When Bi1 Sb1 Te3 (R3m) is calculated with HSE06, the calculated band gap is 0.65 eV. When CaCuMn2O6 (C2/m) is calculated with r2SCAN+U, the ΔEf is -1.99 eV per atom. We ran r2SCAN+U on strontium iron uranium oxide (Sr2FeUO6) (P21/c) and found that its net magnetic moment μ is 0.00 Bohr magnetons per atom. We ran AMSET without the carriers' screening of phonons (r2SCAN's bands fitted to HSE06's, with spin-orbit coupling) on Mg2InPN4 (Pmn21) and found that its relative contribution of polar optical phonons to hole scattering in the pure crystal at 900 K is 84 %, its p-type power factor anisotropy at 900 K (AMSET, best-axis peak over worst-axis value at the same doping) is 5.9, its p-type PF_max (AMSET, best axis, 900 K) is 5.6 μW/(cm K²), its AMSET electrical conductivity at 900 K for a hole concentration of 10¹⁹ cm⁻³ is 2 S/cm and its hole mobility at p = 10¹⁹ cm⁻³ and 900 K (AMSET) is 1 cm²/Vs. When barium praseodymium indium telluride (Ba2PrInTe5) (Cmc21) is calculated with HSE06 (remark: without spin-orbit coupling), the assured Nv*K* for holes (HSE06) is 1.4, the assured HSE06 hole DOS effective mass is 0.92 mₑ, the Nv*K* (electrons, HSE06) is 1.2, the HSE06 conduction-band effective mass in the light-mass direction is 0.14 mₑ, the HSE06 electron effective mass along the heaviest direction is 0.89 mₑ and the smallest HSE06-calculated vertical energy difference between the electron band and the next band near the CB edge is 0.33 eV. When C3 O1 S4 Sc8 (R-3m) is calculated with r2SCAN, the lowest principal plasma energy is 3.47 eV, the ratio of the second-largest to the largest principal plasma energy is 1, the integrated solar absorptance A_sol of an optically flat surface is 63 %, the daylight transmittance at a film thickness of 10 nm is 48 %, the localized surface plasmon resonance quality factor −ε1/ε2 at 633 nm is 0.00 and the reflectivity R(λ = 633 nm) is 28 %. When B1 Fe5 Si2 (I4/mcm) is calculated with r2SCAN, from the optical spectrum, the plasma frequency ωp of the free electrons is 1.54 eV. When La7Ni16 intermetallic (I-42m) is calculated with r2SCAN, the atomic volume is 16.5 Å3/atom. In experiments on it, the volume is 17.06 Å³/atom (diffraction). When MoSi2-type Ti2Zn (I4/mmm) is calculated with rev-vdW-DF2, the net magnetic moment μ is 0.00 Bohr magnetons per atom. We ran r2SCAN+rVV10 on thallium tin phosphide (TlSnP) (P63mc) and found that its calculated band gap is 0.00 eV. When Ag2 Ge1 In2 S6 (Cc) is calculated with r2SCAN, the bulk modulus B0 is 37 GPa. We ran PBEsol on delafossite CuGaO2 (R-3m) (temperature: 300) and found that its c-axis lattice thermal conductivity at 300 K (BTE, PBEsol) is 38.59 W m⁻¹ K⁻¹. We ran r2SCAN+rVV10 on scandium indium sulfide (ScIn3S6) (I41/amd) and found that its mass per unit volume is 4.13 g/cm^3, its energy relative to competing phases is 26 meV per atom and its cohesion energy is 4.17 eV per atom. When Li2Cu3 intermetallic (I4/mmm) is calculated with Meep, on r2SCAN, the WGP ER (λ = 193 nm) is 1.0 dB and the wire grid polarizer transmission (193 nm) is 15 %. When yttrium molybdenum oxide (YMoO3) (Pnma) is calculated with HSE06, the calculated band gap is 2.67 eV. When SrMg3Ga intermetallic (P21/m) is calculated with r2SCAN, the net magnetic moment μ is 0.00 Bohr magnetons per atom.